First-principles data

According to PBE, rock-salt TiN (space group Fm-3m) has a volume of 9.6 Å³ per atom. Experiment gives it a volume of 9.51 Å³/atom (diffraction).
At the PBE level, ZrO2 (space group P42/nmc) (-3.6% biaxial strain in the (110) plane, other dimensions held) shows a mean distance to the nearest neighbour of 2.075 Å, a shortest distance from O to its first shell of neighbours of 2.075 Å and a longest distance from O to its first shell of neighbours of 2.075 Å.
At the SevenNet-l3i5 (machine-learned potential) level, Bi2OSeCl2 (space group P-4m2, no. 115) (on the lattice of Bi2OSCl2) (remark: without LO-TO splitting) shows a highest zone-center phonon of 260 cm⁻¹.
At the PBEsol level, LuCuNI (space group P3m1, no. 156) shows a volume of 19.3 Å³ per atom.
According to PBEsol, pyrochlore Cd2Ta2O7 (-1.5% biaxial strain in the (001) plane) (remark: doubtful) has an energy relative to the unstrained cell of 5.627 meV/atom.
At the PBE level, a freestanding sheet of ordered NbMo0.5W0.5S4 (-1% biaxial strain in its plane) shows a mean distance to the nearest neighbour of 2.433 Å, a height between the outermost atoms of 3.185 Å, a shortest distance from W to its first shell of neighbours of 2.420 Å and a longest distance from W to its first shell of neighbours of 2.422 Å.
At the PBEsol level, Pb2FeNbO6 (space group Pmm2, no. 25) (spins ferromagnetic) shows a largest spin moment on one atom of 2.812 μB. In experiments on PbFe0.5Nb0.5O3 (alloy, rhombohedral perovskite, R3), the ordered moment is 2.55 μB (polycrystal, for Fe, 4.2 K, neutron diffraction).
At the PBE level, Zr2SiGe (space group Immm) (on the lattice of Ti2SiGe) shows a density of states within about 0.2 eV of the Fermi level of 0.417 states/eV per atom and a mean Fermi velocity of 5.443 10⁵ m/s.
At the PET-MAD-S 1.6+D3(BJ) (machine-learned potential) level, wurtzite InN (space group P63mc, no. 186) shows a volume of 15.4 Å³ per atom. Experiment gives InN (P63mc) a volume of 15.39 Å³/atom (diffraction).
According to PBE, rutile GeO2 (at 10 GPa) has a lowest optical phonon at the zone centre (negative if imaginary) of 131.6 cm⁻¹, a mean electronic relative permittivity of 4.368, a long-wavelength refractive index (mean over directions) of 2.090 and a birefringence (extraordinary less ordinary index) of 0.079. Measurements on GeO2 (P42/mnm) at ambient pressure find an electronic permittivity of 4.1 (in the basal plane). Measurements on GeO2 (hexagonal, P3121) at ambient pressure find a size of the birefringence of 0.04. Measurements on GeO2 (tetragonal, rutile, P42/mnm) at ambient pressure find a refractive index of 2.05.
At the PBEsol level, ordered TiS1.75Se0.25 (space group R3m, no. 160) shows a density of 3.633 g/cm³, a mean distance to the nearest neighbour of 2.396 Å, a lattice constant a of 6.865 Å, a lattice constant c of 16.63 Å and a mean distance from the Ti site to its 6 nearest neighbours of 2.425 Å.
At the rigid-ion Morse (force field) level, Ba2TiSnO6 (space group P4/mmm) (+1.5% biaxial strain in the (001) plane) shows a volume of 13.6 Å³ per atom.
At the GFN1-xTB (tight binding) level, HfSi7C8 (space group P3m1, no. 156) shows an electron effective mass of 4.94 electron masses.
According to PBE+D3(BJ), CsP4F13 (space group I-4) has a calculated band gap of 4.71 eV.
According to LDA, La2Co3Cu3 (space group Pmmm, no. 47) (-2.4% biaxial strain in the (001) plane) (remark: doubtful) has a density of states within about 0.2 eV of the Fermi level of 0.532 states/eV per atom and a mean in-plane stress, positive in tension of -3.818 GPa.
According to PBE, Ga2O3 (space group R3m) (on the lattice of Al2O3) has a calculated smallest direct gap of 2.936 eV. In the lab, unstrained Ga2O3 (β, C2/m) shows a smallest direct gap of 4.9 eV (ARPES).
According to PET-OMAD-S+D3(BJ) (machine-learned potential), Ga2B3P5 (space group Imm2, no. 44) (-1.2% uniaxial strain along [001]) has an energy relative to the unstrained cell of 1.109 meV/atom and a uniaxial stress, positive in tension of -2.093 GPa.
According to GFN1-xTB (tight binding), a freestanding sheet of NbMoS4 (+1% uniaxial strain in its plane, at right angles to a shortest lattice vector) has a density of states within about 0.2 eV of the Fermi level of 0.860 states/eV per atom, an energy relative to the unstrained cell of 0.740 meV/atom and a uniaxial stress, positive in tension of 0.647 N/m.
According to PBEsol, NaMnAs (space group P4/nmm) (+2.4% biaxial strain in the (110) plane, other dimensions held) has a calculated band gap of 0.27 eV.
According to PET-OMat-S (machine-learned potential), Mg3Se2Te (space group P3m1, no. 156) (+0.75% biaxial strain in the (0001) plane) has an energy relative to the unstrained cell of 0.685 meV/atom and a mean in-plane stress, positive in tension of 0.493 GPa.
At the rev-vdW-DF2 level, Bi2O3 (space group Fd-3m, no. 227) (-0.5% biaxial strain in the (111) plane) shows an energy relative to the unstrained cell of 0.375 meV/atom and a mean in-plane stress, positive in tension of -0.400 GPa.
According to HSE06, Ba2ScNbO6 (space group P4/mmm) (+3% uniaxial strain along [110]) has a calculated smallest direct gap of 1.738 eV.
According to r²SCAN, MgCuO2 (space group P21/m, no. 11) has a formation energy of -1.80 eV per atom.
According to PBE, GeGa2Te4 (space group I-4m2, no. 119) (on the lattice of GeSc2Te4) has a mean distance to the nearest neighbour of 2.857 Å and a mean distance from the Ga site to its 6 nearest neighbours of 2.918 Å.